Calculated properties

compound & space group & theory & remark & result & lab value \\
\hline
TiO$_2$ (112) (I4$_1$/amd)/orthorhombic V$_2$MoO$_8$ (010) junction & - & r2SCAN+rVV10 & - & separation work 1.09 J/m2; shortest film–substrate distance 1.76 Å; interfacial dipole energy -0.956 eV & - \\
AlB2-type YSi$_2$ (10$\bar{1}$0) contact to cubic SrTiO$_3$ (100) & - & r2SCAN+rVV10 with HSE06 band edges & this method failed a lab check: a barrier's change between two metals on one substrate & n-type Schottky barrier 0.400 eV; p-type Schottky barrier 2.94 eV & - \\
In on AlAs(110) & - & r2SCAN with HSE06 band edges & this method failed a lab check: a barrier's change between two contacts on one III–V crystal; this method failed a lab check: a barrier's change between two nitrides or other such compounds on Si or Ge & n-type Schottky barrier 1.15 eV; p-type Schottky barrier 0.848 eV & - \\
rutile SnO2 & P42/mnm & r²SCAN & - & cell volume per atom 12.1 Å^3/atom & volume = 11.92 Å³/atom (diffraction) \\
ZrTi4N & C2/c & r²SCAN & - & cell volume per atom 16.0 Å^3/atom & - \\
Ca$_2$Bi$_2$O$_7$ & Fd$\bar{3}$m & r²SCAN & - & modulus of rigidity 72 GPa; Young's modulus 179 GPa & - \\
film of cubic ScN (100) on tetragonal MgF$_2$ (100) & - & r2SCAN+rVV10 with HSE06 band edges & - & valence band offset ΔE$_v$ (positive if lower in MgF$_2$) 5.97 eV; conduction band offset ΔE$_c$ (positive if lower in MgF$_2$) -2.74 eV & - \\
NiSi on Ge(111) & - & r2SCAN with HSE06 band edges & - & n-type Schottky barrier 0.578 eV; p-type Schottky barrier 0.0745 eV & - \\
film of SiO$_2$ (101) (P4$_1$2$_1$2) on orthorhombic As$_2$O$_5$ (101) & - & r2SCAN+rVV10 with HSE06 band edges & - & valence band offset ΔE$_v$ (positive if lower in As$_2$O$_5$) -0.735 eV; conduction band offset ΔE$_c$ (positive if lower in As$_2$O$_5$) 3.03 eV & - \\
Fm-3m KCl(110) on R-3m RbPrSe2(10-14) & - & r2SCAN+rVV10 & - & separation work 0.365 J/m2; shortest film–substrate distance 3.00 Å; interfacial dipole energy -0.360 eV & - \\
Ta6CN2 & Pbcn & r2SCAN+rVV10 & - & exothermicity of the reaction with Mg(s) 0.00 eV per Mg atom; relative mass increase Δm/m$_0$ for the first Mg uptake step 0.0 % & - \\
fluorite CaF$_2$ (111)/α-Bi$_2$Ti$_4$O$_{11}$ (20$\bar{1}$) junction, lattice match 2 & - & r2SCAN+rVV10 & - & separation work 0.434 J/m2; shortest film–substrate distance 2.12 Å; interfacial dipole energy -0.270 eV & - \\